Simulation summary

Q: What does HSE06 give for a lithium dopant on a copper site in Al4CuLa2Pd3 (P-4m2) (1/4 substitution)?
A: The density of states within about 0.4 eV of the Fermi level is 0.556 states/eV per atom.

Task: estimate the MS0 result for the (110) surface plane of NTa (I41md) (5.1 Å thick).
Answer: calculated band gap 0.4 eV
As measured, bulk NTa (ε, hexagonal B35) has a band gap of 0 eV (a metal, no gap).

Task: estimate the rVV10 result for hexagonal GaTe (P63/mmc).
Answer: lattice constant a 4.162 Å and lattice constant c 16.90 Å
Experimentally, it has a = 4.02, c = 16.71 Å (hexagonal, layered).

Task: estimate the PET-OMat-S (machine-learned potential) result for MnPt4Zn3 (Pmmm).
Answer: volume 15 Å³/atom

Task: estimate the MACE-MPA-0 (machine-learned potential) result for a neutral H interstitial in In5As2Sb3 (Cm) (30-atom cell, from the pure elements).
Answer: defect formation energy 1.0 eV

Q: What does vdW-DF-cx give for Rb2Li4Br5Cl (C2)?
A: The mean electron mass is 0.36 m_e.

Q: What does PBEsol give for cubic Al3Zr?
A: The volume is 17 Å³/atom.
Experimentally, Al3Zr (I4/mmm) has a volume of 17.26 Å³/atom (diffraction).

Q: What does r2SCAN+rVV10 give for Ir substituting for Ta (next to 3 N and 3 O) in TaNO (C2/m) (1 in 12) (remark: doubtful: it includes the strain energy of another functional's geometry)?
A: The substitution energy is 8.1 eV.

Q: What does optPBE-vdW give for AgCu2Li10Zn (C2)?
A: The density of states within about 0.4 eV of the Fermi level is 0.363 states/eV per atom.

Q: What does r2SCAN give for MnO6RaTe (P312)?
A: The lattice constant a is 5.123 Å and the lattice constant c is 6.007 Å.

Q: What does HSEsol give for the (100) surface plane of As2Ga5Sb3 (I-4m2) (4.2 Å thick)?
A: The calculated smallest direct gap is 1.367 eV.

Q: What does rSCAN give for a niobium dopant on a germanium site in GeO3Zn ilmenite (1/8 substitution) (remark: doubtful: it includes the strain energy of another functional's geometry)?
A: The substitution energy is -1.1 eV.